First-principles data

Within r²SCAN, B1 C3 Ca2 N3 (Cm) is found to have a volume of 16 A^3/atom. Within r²SCAN, Hg1 La1 (Cmcm) is found to have a volume of 30 A^3/atom. Experimentally, Hg1 La1 (Pm-3m) has a volume of 28.85 Å³/atom (diffraction). Within r2SCAN+U, Mn5 O8 (R3̄m) is found to have a volume of 12 A^3/atom. Experimentally, Mn5 O8 (C2/m) has a volume of 10.42 Å³/atom (diffraction). Ba1 Fe2 O6 Sr1 (P6₃mc) was studied in r²SCAN, where its volume equals 13 A^3/atom. Pt1 Zn1 (Pm3̄m) was studied in GGA-PBE, where its volume equals 15 A^3/atom. As measured, Pt1 Zn1 (P4/mmm) has a volume of 14.40 Å³/atom (diffraction). Cs₂NaSbCl₆ double perovskite (Fm3̄m) was studied in r2SCAN+rVV10, where its volume equals 30 A^3/atom. Cu1 P1 Sr1 (P6₃/mmc) was studied in GGA-PBE, where its volume equals 21 A^3/atom. Within r²SCAN, Sr2NiH6 (I4/mmm) is found to have a volume of 11 A^3/atom. Cu1 Ga1 Se3 Zn1 (Cc) was studied in r²SCAN, where its volume equals 22 A^3/atom. Sr2CuF6 (P21) was studied in r²SCAN, where its volume equals 15 A^3/atom. In experiments on Sr2CuF6 (Cmce), the volume is 14.88 Å³/atom (diffraction). Within r2SCAN+rVV10, BaSrI4 (Pmn21) is found to have a volume of 40 A^3/atom. Within r²SCAN, Pd1 Sb2 (I4/mmm) is found to have a volume of 24 A^3/atom. In experiments on Pd1 Sb2 (Pa-3), the volume is 22.45 Å³/atom (diffraction). Within r2SCAN+rVV10, RbNi3AlO8 (R3m) is found to have a volume of 14 A^3/atom. Mn5As2Te2 (P-3m1) was studied in r2SCAN+rVV10, where its volume equals 23 A^3/atom. Ag3 F6 V1 (C2/m) was studied in r2SCAN+U, where its volume equals 15 A^3/atom. Within r²SCAN, Bi1 Mn2 Sb1 (P6₃/mmc) is found to have a volume of 24 A^3/atom. Mg5 Ni3 Zn2 (Cmcm) was studied in r²SCAN, where its volume equals 16 A^3/atom. Within r²SCAN, Lu2Hf2O7 (P-1) (no spin) is found to have a volume of 12 A^3/atom. H1 Li1 Nb2 O6 (Pmn2₁) was studied in r2SCAN+rVV10, where its volume equals 11 A^3/atom. Within GGA-PBE, Bi3 Zr5 (P6₃/mcm) is found to have a volume of 24 A^3/atom. Within r2SCAN+rVV10, Cs2 I2 S1 Tl2 (I4/mmm) is found to have a volume of 47 A^3/atom. C8 Cl2 Ta5 Ti4 (P3m1) was studied in r2SCAN+rVV10, where its volume equals 12 A^3/atom. Within r²SCAN, Nb9 Ti7 (P4̄3m) is found to have a volume of 18 A^3/atom. Ag1 Bi1 Ca1 (P6₃/mmc) was studied in r2SCAN+rVV10, where its volume equals 27 A^3/atom. Within r2SCAN+D4, CH₄O₂Se (P1̄) is found to have a volume of 10 A^3/atom. Within DFT-LDA, Cu2 K1 La1 Sb2 (C2/m) is found to have a volume of 24 A^3/atom. Within r²SCAN, CaNi4Sn2 (I4/mcm) is found to have a volume of 16 A^3/atom. Be2 C1 N1 Sc1 (C2/m) was studied in r²SCAN, where its volume equals 9 A^3/atom. Within r²SCAN, I2 Mo2 Se1 (P1) is found to have a volume of 29 A^3/atom. FeV2Se4 (C2/m) was studied in r2SCAN+rVV10, where its volume equals 19 A^3/atom. Within r²SCAN, B10 Mn3 (P2/m) is found to have a volume of 7 A^3/atom. Within r2SCAN+rVV10, Br4 Cs1 Fe1 (I4₁/a) is found to have a volume of 38 A^3/atom. As measured, Br4 Cs1 Fe1 (Pnma) has a volume of 36.72 Å³/atom (299 K, diffraction).